quartz-type BAsO$_4$ was studied in HSE06@PBE, where its calculated bandgap equals 6.5 eV. FeOCl-type ZrNBr was studied in GW (G0W0@PBE), where its calculated bandgap equals 2.9 eV. B2TaNbO8 [I-4m2] (+2% uniaxial strain along [110]) was studied in HSE06@PBE, where its calculated bandgap equals 5.1 eV. As measured, In6 Se7 (P21/m) has a band gap of 0.34 eV (monoclinic, In6Te7 type, indirect). In6 Se7 [P2$_1$/m] was studied in DFT (PBEsol), where its calculated bandgap equals 0.0 eV. Within HSE06@PBE, ordered In$_{0.75}$Ga$_{0.25}$Te$_{0.5}$Se$_{0.5}$ [P3m1] (biaxial ε$_∥$ = -1.6%, (0001) plane) (remark: doubtful: the step to a band edge, which was taken from another method's bands, may not hold here) is found to have a calculated bandgap of 0.2 eV. In the lab, Al1 Ga1 O3 (alloy, R-3c) shows a band gap of 6.45 eV (film, XPS energy-loss onset). Within DFT-LDA, Al1 Ga1 O3 [Pmn2$_1$] (biaxial ε$_∥$ = +1%, (001) plane) is found to have a calculated bandgap of 2.4 eV. As measured, unstrained Si3N4 (P31c) has an optical gap of 5.6 eV (powder, diffuse reflectance edge). Within PBE+D3, α-Si$_3$N$_4$ (biaxial ε$_∥$ = -2.25%, (0001) plane) is found to have a calculated bandgap of 5.1 eV. B2 Fe1 Ni1 [P2$_1$/m] (under uniaxial strain of +1.5% in the [100] direction) was studied in rVV10, where its calculated bandgap equals 0.0 eV. Within r2SCAN meta-GGA, ordered TaWGe$_{1.5}$Si$_{2.5}$ [Pm] (under uniaxial strain of +1.2% in the [001] direction) is found to have a calculated bandgap of 0.0 eV. Ga2Al4As3Sb3 [Cm] was studied in HSE06@PBE, where its calculated bandgap equals 1.0 eV. Within HSE06@PBE, O6 Si2 Sn1 [C2] (biaxial ε$_∥$ = +0.75%, (001) plane) is found to have a calculated bandgap of 5.2 eV. Br1 Ga1 Mn1 Se2 [P2/m] was studied in DFT (PBEsol) (remark: not the ground state), where its calculated bandgap equals 0.0 eV. Pt1 Se4 Zr1 [P2/m] (+3.38% shear, axes [001] and [010]) was studied in r2SCAN0, where its calculated bandgap equals 0.0 eV. Within r2SCAN meta-GGA, Al1 Nb1 O6 Pb2 [P4/mmm] is found to have a calculated bandgap of 1.2 eV. Within HSE06@PBE, Te5 Tl2 [I4/m] is found to have a calculated bandgap of 0.6 eV. Cd1 Mg2 Se3 [P$\bar{3}$m1] was studied in HSE06 hybrid DFT, where its calculated bandgap equals 1.7 eV. Ni2 Sc2 Sn1 [P4/mbm] (under uniaxial strain of -0.75% in the [001] direction) was studied in DFT (PBE), where its calculated bandgap equals 0.0 eV. Experimentally, WO3 (P21/c) at ambient pressure has a band gap of 2.8 eV (approximate). Within HSE06@PBE, monoclinic WO$_3$ [P2$_1$/c] (at a pressure of 2 GPa) is found to have a calculated bandgap of 3.1 eV. Within HSE06 hybrid DFT, La2YLuO6 [P3m1] (+1.5% uniaxial strain along [11-20]) is found to have a calculated bandgap of 5.0 eV. Within r2SCAN meta-GGA, C3 Cr1 Mo1 Ta1 [P3m1] (biaxial ε$_∥$ = +2%, (0001) plane) is found to have a calculated bandgap of 0.0 eV. Within r2SCAN+rVV10, Co1 Pd3 Se2 Te2 [P3m1] (biaxial ε$_∥$ = +1.2%, (0001) plane) is found to have a calculated bandgap of 0.0 eV. ordered WS$_{1.5}$Se$_{0.5}$ [P$\bar{3}$m1] (P$\bar{3}$m1 ordered phase, 20% dissimilar pairs) was studied in HSE06@PBE, where its calculated bandgap equals 1.2 eV. Bi3 In1 N4 [I4/mmm] (cell parameters taken from Y$_3$InN$_4$) was studied in DFT (PBEsol), where its calculated bandgap equals 0.0 eV. Within HSE06@PBE, ordered Ge$_{0.8125}$Si$_{0.1875}$ [Cm] (under uniaxial strain of -1% in the [010] direction) is found to have a calculated bandgap of 0.7 eV. Within DFT-LDA, Ca2 O6 Ru1 Ti1 [P4/mmm] is found to have a calculated bandgap of 0.0 eV. B3 In1 N4 [Imm2] (at a pressure of 3 GPa) was studied in r2SCAN+rVV10, where its calculated bandgap equals 0.0 eV. GeSi3 [P-4m2] (-1.5% biaxial strain in the (001) plane) was studied in HSE06 hybrid DFT, where its calculated bandgap equals 0.8 eV. Li1 Na2 S6 Sc3 [P2/m] (at a pressure of 20 GPa) was studied in HSE06 hybrid DFT, where its calculated bandgap equals 0.3 eV. tetragonal perovskite KNbO$_3$ was studied in DFT (PBE), where its calculated bandgap equals 1.7 eV. Al1 In1 O6 Sc1 Y1 [R3] (+3% [1$\bar{1}$00] uniaxial strain, lateral dimensions fixed) was studied in DFT (PBEsol), where its calculated bandgap equals 3.3 eV. Within r2SCAN meta-GGA, Ba2Mn3As2O2 [I4/mmm] (remark: not the ground state) is found to have a calculated bandgap of 0.0 eV. As measured, Cu1 Ga1 S1 Se1 (I-42d) has an optical gap of 1.92 eV (temperature not clearly stated, probably 77 K, absorption). Cu1 Ga1 S1 Se1 [Cc] was studied in DFT (PBEsol), where its calculated bandgap equals 0.2 eV.